Formula; Symmetry; Method; Volume per atom [Å3/atom]; observed
AgGa3As2Te2; #115; r2SCAN+rVV10; 26.1; -
Ga3S4; Fd-3m; r²SCAN; 19.1; -
cubic Rb3Bi; #225; r2SCAN+rVV10; 44.0; -
perovskite cadmium titanate; #62; HSE06; 10.9; CdTiO3 (Pna21): volume = 11.03 Å³/atom (diffraction)
SrIn3Ga; #107; r²SCAN; 26.9; -
Lu2BC2; #139; r²SCAN; 13.4; -
TiSi2O6; P42/mnm; r²SCAN; 8.6; -
Zn3CoFe8O16; #8; r2SCAN+U; 10.7; -
CuAgSn; P63/mmc; vdW-DF3-opt2; 18.6; -
Nd3N2Cl; #194; vdW-DF3-opt2; 19.2; -
Tb2CTe; #194; r²SCAN; 22.7; -
shandite-type Pd3Tl2S2; -; r2SCAN+rVV10; 19.7; -
Ta2CoSi2; #12; r²SCAN; 13.9; -
Ca3CrN3; Cmcm; r²SCAN; 15.4; volume = 15.72 Å³/atom (diffraction)
As8S3; #166; r2SCAN+rVV10; 21.9; -
V4AlSn; Cmmm; LDA; 14.2; -
Sb2TeS2; #160; vdW-DF-cx; 26.2; -
AgZn2GaSe4; #121; r2SCANh; 23.7; -
Ti6Al2C; #225; r²SCAN; 15.5; -
MgAl2Ge2O8; #2; r2SCAN+rVV10; 12.7; -
Ti2FeSi2; #12; optB88-vdW; 14.1; -
Ho4Ir7Ge6; #229; r²SCAN; 17.0; -
Cr2SiB2; Cmmm; r²SCAN; 8.8; -
Cd5Se4S; I-4; r2SCAN+rVV10; 27.7; -
InPaO4; I41/amd; r²SCAN; 12.4; -
Mg2Ag; I4/mmm; r²SCAN; 19.2; -
V3GaN; Cmcm; PBEsol; 11.6; -
orthorhombic zinc monoantimonide; -; r²SCAN; 24.4; volume = 24.41 Å³/atom (diffraction)
monocalcium aluminate; #4; r2SCAN+rVV10; 12.6; CaAl2O4 (P21/c): volume = 12.76 Å³/atom (diffraction)
Cu2MgSiSeS3; #31; HSE06; 19.8; -
Ti6PdIn; Pm-3; r²SCAN; 17.0; -
NaInTe2; Ibam; HSE06; 32.1; NaInTe2 (I4/mcm): volume = 31.53 Å³/atom (diffraction)